{"compound": "hexagonal diamond Si", "lab value": "highest zone-centre phonon 516 cm⁻¹ (4-layer polytype, powder, Raman at room temperature)", "method": "GFN1-xTB (tight binding)", "remark": "without LO-TO splitting", "top optical phonon [cm-1]": 439}
{"compound": "Cr2O3", "space_group": "R-3c, rhombohedral", "lab value": "band gap 3.4 eV", "method": "HSE06", "theoretical band gap [eV]": 4.50}
{"compound": "HfTiO4", "space_group": "P4/mmm, tetragonal", "method": "r²SCAN+D3(BJ)-ATM", "volume [Å³/atom]": 10.0}
{"compound": "ZrCuPb2", "space_group": "P4/nmm, tetragonal", "method": "PBEsol", "bulk modulus [GPa]": 90}
{"compound": "WCrS2Se2", "space_group": "P3m1, trigonal", "system": "-1% isotropic strain within the (0001) plane", "method": "PBE+D3(BJ)", "remark": "without LO-TO splitting", "top optical phonon [cm-1]": 470}
{"compound": "kotulskite (PdTe)", "space_group": "P63/mmc, hexagonal", "lab value": "band gap 0 eV (a metal, no gap)", "method": "LAK", "theoretical band gap [eV]": 0.00}
{"compound": "ScBi2FeO6", "space_group": "R3, rhombohedral", "method": "revPBE", "remark": "doubtful", "mean electron mass [m_e]": 3.74}
{"compound": "Na3SbS3", "space_group": "R3c, rhombohedral", "method": "PBEsol", "energy of formation [eV/atom]": -0.88}
{"compound": "KFeTe2", "space_group": "C2/c, monoclinic", "method": "PBEsol", "mean distance from the Te site to its 2 nearest neighbours [Å]": 2.504}
{"compound": "ZnZr2", "space_group": "I4/mmm, tetragonal", "method": "LDA", "volume [Å³/atom]": 19.0}
{"compound": "Mg3H4O5", "space_group": "P-3m1, trigonal", "system": "uniaxial [1-100] strain of +2.4%", "method": "PBE+D3(BJ)", "mean electron mass [m_e]": 0.42}
{"compound": "Sn2SSe3", "space_group": "P-3m1, trigonal", "system": "+1.5% isotropic strain within the (0001) plane", "method": "PBE+D3(BJ)", "remark": "doubtful", "hole mass (harmonic mean over directions) [m_e]": 0.613}
{"compound": "tetragonal BaNi2As2", "system": "uniaxial [110] strain of -2.4%", "method": "MACE-MPA-0 (machine-learned potential)", "energy relative to the unstrained cell [meV/atom]": 1.620, "uniaxial stress, positive in tension [GPa]": -1.092}
{"compound": "Zn2HfSnN4", "space_group": "Pc, monoclinic", "method": "PBE", "volume [Å³/atom]": 13.8}
{"compound": "HfZr2Nb2N5", "space_group": "R3m", "system": "+1.6% biaxial strain in the (0001) plane", "method": "r2SCAN", "remark": "doubtful", "energy relative to the unstrained cell [meV/atom]": 7.220}
{"compound": "Cu2FeGeS4", "space_group": "I-42m, tetragonal", "system": "uniaxial [001] strain of +0.8%", "method": "SevenNet-0 (machine-learned potential)", "remark": "not the ground state", "energy relative to the unstrained cell [meV/atom]": 0.146, "uniaxial stress, positive in tension [GPa]": 0.321}
{"compound": "Al6N5P", "space_group": "Cm, monoclinic", "method": "HSEsol", "theoretical band gap [eV]": 1.55}
{"compound": "WMo3S8", "space_group": "P-6m2", "system": "-2.4% biaxial strain in the (0001) plane, other dimensions held", "method": "HSE06@PBE", "theoretical smallest direct gap [eV]": 2.397}
{"compound": "Hf3ZrO8", "space_group": "P-42m", "method": "HSE06@PBE", "theoretical smallest direct gap [eV]": 6.496}
{"compound": "HfZrSe4", "space_group": "Cmmm, orthorhombic", "method": "LDA", "remark": "doubtful: it includes the strain energy of another functional's geometry", "energy relative to the P-4m2 structure [meV/atom]": -88.49}
{"compound": "AgInOS", "space_group": "R3m, rhombohedral", "method": "BLYP", "theoretical band gap [eV]": 0.00}
{"compound": "Gd3PbVO8", "space_group": "Cmcm, orthorhombic", "method": "PBE+U", "lattice constant a [Å]": 5.746, "lattice constant b [Å]": 17.95, "lattice constant c [Å]": 7.612}
{"compound": "ZnSiO3", "space_group": "C2/m, monoclinic", "system": "uniaxial [010] strain of +3%", "method": "PBE", "remark": "without LO-TO splitting", "top optical phonon [cm-1]": 879}
{"compound": "MnPb", "space_group": "P213, cubic", "method": "PET-OMat-S (machine-learned potential)", "remark": "not the ground state", "volume [Å³/atom]": 21.4}